Calculated properties

Task: estimate the DFT (PBE) result for Cs2TiF6 in P-3m1.
Answer: mass density 3.974 g/cc, average nearest-neighbour interatomic distance 2.184 angstrom, a 6.304 angstrom, length of lattice vector c 5.192 angstrom and mean bond length between the Cs site and its 12 nearest neighbours 3.261 angstrom
Experimentally, it has a density of 4.1 g/cm³ and a = 6.213, c = 5.004 Å (295 K, diffraction).

Q: What does DFT (PBEsol) give for Ge2HfN4 in Cc, No. 9?
A: The a is 6.431 angstrom, the b-axis length is 9.906 angstrom, the length of lattice vector c is 5.849 angstrom, the mass density is 7.706 g/cc, the average nearest-neighbour interatomic distance is 1.858 angstrom and the lattice angle β of the conventional cell is 118.5 °.

Q: What does DFT-LDA give for L10 PtZn (remark: without LO-TO splitting)?
A: The maximum zone-center phonon frequency (no LO-TO splitting) is 215 cm-1.

Task: estimate the DFT (PBEsol) result for rock-salt CdS in Fm-3m.
Answer: polycrystalline shear modulus in the Voigt-Reuss-Hill approximation 38.46 GPa, VRH-averaged elastic modulus E 100.3 GPa, C11 145.7 GPa, C12 55.23 GPa, C44 34.51 GPa and VRH Poisson's ratio 0.304
Experimentally, CdS (P63mc) has a Young's modulus of 45 GPa and a Poisson's ratio of 0.364 (isotropic average of measured elastic constants). Experimentally, CdS (hexagonal, P63mc) has a shear modulus of 15 GPa (293 K, polycrystal average from single-crystal data).

Task: estimate the PET-OMat-S (machine-learned potential) result for Mn2Se3 in R-3.
Answer: cell volume per atom 20.8 Å³/atom

Task: estimate the r2SCAN+rVV10 result for W3MoSSe7 in P3m1.
Answer: theoretical energy gap 0.78 eV

Task: estimate the WC result for SiSe2 in Ibam, No. 72 (constrained to the SiS2 lattice).
Answer: theoretical minimum direct band gap 1.493 eV

Task: estimate the DFT (PBEsol) result for GaIn6P7 (gallium indium phosphide) in R3m, No. 160 (biaxially strained by -0.8% in the (0001) plane).
Answer: hole effective mass mh* harmonically averaged over directions 0.132 m0, ΔE vs. the undeformed cell 1.413 meV atom⁻¹ and direction-averaged in-plane stress σip (positive for tension) -1.159 GPa

Task: estimate the HSE06@PBE result for InTaCl8 (indium tantalum chloride) in P2, No. 3 (biaxially strained by +0.75% in the (010) plane).
Answer: theoretical energy gap 4.15 eV

Q: What does DFT (PBE) give for Cs2TlFeF6 in Fm-3m?
A: The cell volume per atom is 20.6 Å³/atom.

Task: estimate the rVV10 result for an atomically thin sheet of HfSeO (+0.5% equibiaxial in-plane strain) (remark: doubtful).
Answer: valence band maximum below the vacuum level 3.95 eV

Q: What does DFT (PBE) give for matlockite-type BaFCl in P4/nmm?
A: The mass density is 4.426 g/cc, the average nearest-neighbour interatomic distance is 2.864 angstrom, the a is 4.431 angstrom, the length of lattice vector c is 7.328 angstrom and the mean bond length between the Ba site and its 4 nearest neighbours is 2.674 angstrom.
Measurements on BaFCl (P4/nmm) find a density of 4.51 g/cm³ (tetragonal, 291 K) and a = 4.394 Å.

Task: estimate the SevenNet-0 (machine-learned potential) result for NaCl-type NaBr (+3% axial strain along [001] at fixed cross-section).
Answer: ΔE vs. the undeformed cell 2.469 meV atom⁻¹ and uniaxial tensile stress (negative in compression) 0.900 GPa

Task: estimate the DFT (PBEsol) result for InGaNAs in P3m1, No. 156 (+2.4% [0001] uniaxial strain).
Answer: cell volume per atom 19.1 Å³/atom

Q: What does DFT (PBEsol) give for ordered Hf0.5Ti0.5B2 in P6/mmm, No. 191 (+1.2% [0001] uniaxial strain)?
A: The lowest zone-center optical phonon frequency (negative if imaginary) is 223.5 cm-1.

Q: What does PBE+D3(BJ) give for Al2AsSbO8 in P222, No. 16?
A: The mass density is 3.449 g/cc, the average nearest-neighbour interatomic distance is 1.802 angstrom, the a is 5.074 angstrom, the b-axis length is 5.380 angstrom, the length of lattice vector c is 6.678 angstrom and the mean bond length between the Sb site and its 4 nearest neighbours is 1.926 angstrom.

Q: What does MACE-MPA-0 (machine-learned potential) give for PdPt3Si4 (palladium platinum silicide) in Amm2, No. 38 (remark: without LO-TO splitting)?
A: The maximum zone-center phonon frequency (no LO-TO splitting) is 366 cm-1.

Q: What does HSE06@PBE give for InGaO3 in R32 (-2.25% biaxial strain in the (0001) plane)?
A: The theoretical energy gap is 3.09 eV.
In the lab, unstrained InGaO3 (β-Ga2O3 type, C2/m) shows a band gap of 3.3 eV (approximate).

Task: estimate the SevenNet-l3i5 (machine-learned potential) result for CaCuZrO4 in I4mm (remark: without LO-TO splitting).
Answer: maximum zone-center phonon frequency (no LO-TO splitting) 638 cm-1

Q: What does PBEsol+U give for an atomically thin sheet of CdNi2Cl6 (cadmium nickel chloride)?
A: The max. atomic spin moment ms is 1.695 μ_B.

Task: estimate the PET-MAD-S 1.6+D3(BJ) (machine-learned potential) result for Al4TeSe2S in P3m1.
Answer: lowest zone-center optical phonon frequency (negative if imaginary) 21.18 cm-1

Q: What does PET-OMat-S (machine-learned potential) give for Zn2GeSiN4 in Pc, No. 7 (ε_biax = +1% in the (100) plane, all other strains zero)?
A: The ΔE vs. the undeformed cell is 3.016 meV atom⁻¹ and the direction-averaged in-plane stress σip (positive for tension) is 4.188 GPa.

Task: estimate the DFT (PBE) result for beta-Sn in I41/amd (-1% biaxial strain in the (001) plane).
Answer: a 5.872 angstrom, length of lattice vector c 3.247 angstrom, mass density 7.042 g/cc, average nearest-neighbour interatomic distance 3.046 angstrom, shortest Sn nearest-neighbour distance 3.046 angstrom and maximum first-shell bond length around tin 3.247 angstrom
In experiments on unstrained Sn (white tin (β, body-centred tetragonal), I41/amd), the density is 7.3 g/cm³. In experiments on unstrained Sn (white tin, tetragonal, I41/amd), a = 5.832, c = 3.181 Å.

Task: estimate the MACE-MPA-0 (machine-learned potential) result for AuCu3Sn4 intermetallic in P2/m, No. 10 (biaxially strained by +0.5% in the (001) plane).
Answer: ΔE vs. the undeformed cell 0.272 meV atom⁻¹ and direction-averaged in-plane stress σip (positive for tension) 0.428 GPa